Compound  Symmetry  Functional  Volume [Å³/atom]  measured
α-NaAlO2  -  PBEsol  9.5  -
Mn2Ni3P3  I4/mmm  r2SCAN  12.9  -
Tl2O  R-3m  r2SCAN  24.0  volume 22.51 Å³/atom (diffraction)
K2MnP2O7  P1  r2SCAN+U  15.7  -
CsNa2Zn3Sb3  P-6m2  HSEsol  29.6  -
SCl4  I-43m  r2SCAN+D4  26.2  -
NbHTe2  P63/mmc  r2SCAN+rVV10  21.0  -
Li5Ni3N3  P-62m  r2SCAN  11.4  -
Hf(SeO3)2  P-3  PBE  19.2  -
Cu2S  P43212  r2SCANh  14.7  volume 15.02 Å³/atom (diffraction)
vacancy-ordered double perovskite Rb2TeCl6  -  HSEsol  29.8  volume 29.77 Å³/atom (diffraction)
Nb2Co3Be12Ga2  R-3m  r2SCAN  10.1  -